Simulation summary

triclinic V4MgCu3O14 [P1, triclinic] by r2SCAN+U → volume 13.3 Å³ per atom
cubic Co3Fe [Fm-3m, cubic] by DFT-r2SCAN → volume 11.2 Å³ per atom
chalcopyrite MgSiP2 [I-42d] by r2SCAN+rVV10 → volume 20.7 Å³ per atom; vs experimental value: volume 20.65 Å³/atom (diffraction)
orthorhombic AuK2P [Cmcm, orthorhombic] by DFT-r2SCAN → volume 28.0 Å³ per atom; vs experimental value: volume 27.90 Å³/atom (diffraction)
monoclinic Cu2Ge3O8 [C2/m, monoclinic] by r2SCAN+U → volume 10.3 Å³ per atom
tetragonal TiHf2O6 [P42/mnm, tetragonal] by r2SCANh → volume 11.7 Å³ per atom
orthorhombic V2Ca3O7 [Cmc21, orthorhombic] by r2SCAN+U → volume 11.6 Å³ per atom
orthorhombic BaCl2 [Pnma] by optB86b-vdW → volume 28.8 Å³ per atom; vs experimental value: volume 29.24 Å³/atom (diffraction)
orthorhombic Sc4S3 [Cmmm, orthorhombic] by DFT-r2SCAN → volume 19.2 Å³ per atom
monoclinic copper zinc silicon sulfide [Pc, monoclinic] by r2SCAN+rVV10 → volume 17.7 Å³ per atom; vs experimental value: Cu2ZnSiS4 (Pmn21): volume 18.26 Å³/atom (296 K, diffraction)
BaAl2Si2O8 [P-3] by DFT-r2SCAN → volume 14.6 Å³ per atom; vs experimental value: BaAl2Si2O8 (P21/c): volume 14.35 Å³/atom (diffraction)
orthorhombic Ga4HgAs4Se [Imm2, orthorhombic] by r2SCAN+rVV10 → volume 23.6 Å³ per atom